- LiCo$_{6}$P$_{4}$ (P$\bar{6}$m2, no. 187), +1.5% biaxial strain in the (10-10) plane: PBEsol electronic density of states near the Fermi level (within about 0.4 eV) 0.612 states/eV per atom
- NbSSe (P$\bar{6}$m2, no. 187), +3% uniaxial strain along [0001]: r²SCAN (remark: doubtful) electronic density of states near the Fermi level (within about 0.4 eV) 0.672 states/eV per atom
- Mo4AlS8 (F-43m): PBEsol electronic density of states near the Fermi level (within about 0.4 eV) 0.520 states/eV per atom
- TaPtSe$_{4}$ (C2/c, no. 15), -0.75% uniaxial strain along [010]: PBE+D3(BJ) (remark: doubtful) electronic density of states near the Fermi level (within about 0.4 eV) 0.503 states/eV per atom
- AgZr$_{2}$ (Cmmm, no. 65): PBE electronic density of states near the Fermi level (within about 0.4 eV) 1.382 states/eV per atom, energy relative to the ordered I4/mmm structure 163.5 meV/atom
- Al$_{2}$NAs (P3m1, no. 156), at 2 GPa: rev-vdW-DF2 electronic density of states near the Fermi level (within about 0.4 eV) 0.241 states/eV per atom
- Ni$_{7}$Al$_{2}$Ga$_{2}$ (P$\bar{6}$m2, no. 187), -3% biaxial strain in the (0001) plane, other dimensions held: PBE electronic density of states near the Fermi level (within about 0.4 eV) 0.569 states/eV per atom, strain energy 30.86 meV/atom, direction-averaged in-plane stress σ$_{ip}$ (positive for tension) -13.98 GPa
- LiZnC$_{12}$ (P6/mmm, no. 191), -1.6% biaxial strain in the (11-20) plane: r²SCAN electronic density of states near the Fermi level (within about 0.4 eV) 0.126 states/eV per atom
- Co$_{6}$ZrSiGe$_{5}$ (P6mm, no. 183), +3% biaxial strain in the (0001) plane: PBEsol (remark: doubtful: the average over energy may be far from the value at the Fermi level itself, and can even change the other way) electronic density of states near the Fermi level (within about 0.4 eV) 0.738 states/eV per atom
- SrSiSb (R3): AM05 electronic density of states near the Fermi level (within about 0.4 eV) 0.444 states/eV per atom
- Pt$_{2}$SSe$_{3}$ (P2/m, no. 10): r²SCAN+rVV10 electronic density of states near the Fermi level (within about 0.4 eV) 0.181 states/eV per atom
- Fe$_{7}$Ge$_{4}$ (P$\bar{6}$m2, no. 187): AM05 electronic density of states near the Fermi level (within about 0.4 eV) 0.904 states/eV per atom, spin polarisation near the Fermi level -35.96 %, maximum spin magnetic moment on a single atom 2.329 μB
- cubic perovskite strontium ferrate(IV), spins alternating (110) planes: PBE electronic density of states near the Fermi level (within about 0.4 eV) 0.288 states/eV per atom, maximum spin magnetic moment on a single atom 2.930 μB, E − E$_{FM}$ (reference started ferromagnetic) 152.8 meV per Fe atom; vs experiment: SrFeO3 (cubic perovskite, Pm-3m): ordered moment 2.96 μB (single crystal, for Fe, 2 K, single-crystal neutron diffraction)
- Nb5Si3 (P63/mcm), at 8 GPa: r²SCAN electronic density of states near the Fermi level (within about 0.4 eV) 0.621 states/eV per atom
- SrHfAu$_{8}$Sb$_{4}$ (C2/m, no. 12): PBE electronic density of states near the Fermi level (within about 0.4 eV) 0.417 states/eV per atom
- WFe (Cmmm, no. 65), -2% uniaxial strain along [001]: revPBE electronic density of states near the Fermi level (within about 0.4 eV) 0.780 states/eV per atom, maximum spin magnetic moment on a single atom 1.975 μB
- CoIn$_{3}$ (P4$_{2}$/mnm, no. 136), -0.75% biaxial strain in the (001) plane: PBEsol electronic density of states near the Fermi level (within about 0.4 eV) 0.434 states/eV per atom, strain energy 1.137 meV/atom, direction-averaged in-plane stress σ$_{ip}$ (positive for tension) -1.178 GPa
- Sn$_{4}$S$_{5}$Te$_{3}$ (Cm, no. 8): PBE+SOC electronic density of states near the Fermi level (within about 0.4 eV) 0.249 states/eV per atom
- Ti$_{8}$CN$_{3}$ (P2/m, no. 10), at 12 GPa: PBEsol electronic density of states near the Fermi level (within about 0.4 eV) 0.511 states/eV per atom
- V2C (Fd-3m): PBEsol electronic density of states near the Fermi level (within about 0.4 eV) 0.935 states/eV per atom
- tetragonal Mo5Si3 (I4/mcm): PBE electronic density of states near the Fermi level (within about 0.4 eV) 0.658 states/eV per atom
- DyLaRu$_{6}$C$_{4}$ (P6/mmm, no. 191), +2.4% biaxial strain in the (11-20) plane: PBE electronic density of states near the Fermi level (within about 0.4 eV) 0.715 states/eV per atom, spin polarisation near the Fermi level -37.71 %, maximum spin magnetic moment on a single atom 4.692 μB, direction-averaged in-plane stress σ$_{ip}$ (positive for tension) 10.58 GPa
- Ga3N2P (P63mc), at 6 GPa: RPBE+SOC electronic density of states near the Fermi level (within about 0.4 eV) 0.058 states/eV per atom
- Cu$_{6}$SeS$_{5}$ (Cm, no. 8): rSCAN electronic density of states near the Fermi level (within about 0.4 eV) 0.337 states/eV per atom
- ReS7TeTi3 (P3m1, No. 156), at the lattice parameters of Mo3ReS7Te: rVV10 electronic density of states near the Fermi level (within about 0.4 eV) 0.491 states/eV per atom
- Pt$_{2}$In$_{3}$Al (Cmmm, no. 65), -3% biaxial strain in the (001) plane: PBE electronic density of states near the Fermi level (within about 0.4 eV) 0.364 states/eV per atom
- SnCSe$_{4}$ (C2, no. 5), at 7.5 GPa: PBE electronic density of states near the Fermi level (within about 0.4 eV) 0.394 states/eV per atom
- LaCu$_{4}$Al$_{8}$ (I4/mmm, no. 139): RPBE electronic density of states near the Fermi level (within about 0.4 eV) 0.285 states/eV per atom
- Si4GeC2Sn (Pm), Pm order with 71% unlike pairs: PBE electronic density of states near the Fermi level (within about 0.4 eV) 0.164 states/eV per atom
- E-phase TiNiSi, +3% uniaxial strain along [010], other dimensions held: BLYP electronic density of states near the Fermi level (within about 0.4 eV) 0.612 states/eV per atom
- SnMoS2Se2 (P3m1), +1.5% biaxial strain in the (0001) plane, other dimensions held: rVV10 electronic density of states near the Fermi level (within about 0.4 eV) 0.287 states/eV per atom, strain energy 5.099 meV/atom, direction-averaged in-plane stress σ$_{ip}$ (positive for tension) 2.193 GPa
- NbMoSi$_{4}$ (Cmme, no. 67): r²SCAN electronic density of states near the Fermi level (within about 0.4 eV) 0.261 states/eV per atom